DFT results

With LDA+U, we obtain for ZnO (zinc monoxide) (F-43m) (remark: without LO-TO splitting) a highest phonon wavenumber at q = 0 (without LO–TO splitting) of 426 1/cm. In experiments on ZnO (P63mc), the highest zone-centre phonon is 551.7 cm⁻¹ (single crystal, 10 K, inelastic neutron scattering).